Computed values

vdW-DF run on monoclinic Pb₂SnMgSe₄ [Pm] finished: theoretical smallest direct gap = 1.325 eV
DFT-HSE06 run on rhombohedral HgZn₃S₃Te [R3m], -1.6% uniaxial strain along [1-100] finished: energy relative to the unstrained cell = 1.443 meV/atom, uniaxial stress, positive in tension = -1.091 GPa
DFT-r2SCAN run on cubic Rb₂SeBr₆ [Fm3̄m], on the lattice of Rb2SeCl6 finished: theoretical smallest direct gap = 2.100 eV
revTPSS run on Li2GeF6 [P-31m] finished: energy of formation = -2.69 eV per atom
non-SCC DFTB (tight binding) run on orthorhombic silica [Ibam] finished: volume = 12.9 Å³ per atom [observed: SiO2 (P3221): volume 12.55 Å³/atom (diffraction)]
PET-OMAD-S (machine-learned potential) run on monoclinic Ta₃NbAs₄ [C2] finished: energy of formation = -0.64 eV per atom
DFT-r2SCAN run on monoclinic Cu₂MgSiSe₂Te₂ [C2] finished: theoretical band gap = 1.19 eV
DFT-HSE06 run on monoclinic Cd₂ZnO₃ [Cc] finished: theoretical band gap = 1.28 eV
DFT (LDA) run on trigonal TiNb₂Si₂C₅ [P3m1] finished: density of states within about 0.2 eV of the Fermi level = 0.368 states/eV per atom
PET-MAD-S 1.6 (machine-learned potential) run on Zn2SnTe4 [P-42m] finished: bulk modulus = 33 GPa
DFT-r2SCAN run on Ti2Ru [P4/mmm] finished: resistivity at 300 K = 45.7 μΩ cm
DFT-r2SCAN run on triclinic LiFeCl₆ [P1̄] (remark: doubtful) finished: mean electron mass = 1.50 electron masses